Computed values

We ran DFT-PBE on intermetallic AgCu₃Ni₂Sn₂ in Amm2 (at a pressure of 4 GPa) and found that its largest Cu–ligand distance in the first coordination shell is 2.906 Å and its ΔV/V is -3.101 %.
We ran PET-MAD-S 1.6+D3(BJ) (machine-learned potential) on wurtzite CdSe in P63mc and found that its V/N is 28.3 Å3/atom. Measurements on it find a volume of 28.05 Å³/atom (diffraction).
When PtNiSi2 in Pmn21 is calculated with optB88-vdW, the V/N is 14.2 Å3/atom.
When SnSSe in P-3m1 (-2.4% biaxial strain in the (0001) plane) is calculated with PBE0@PBE, the theoretical band gap is 1.96 eV. Measurements on SnSSe (alloy, P-3m1) find a band gap of 1.59 eV (nanostructure, diffuse reflectance).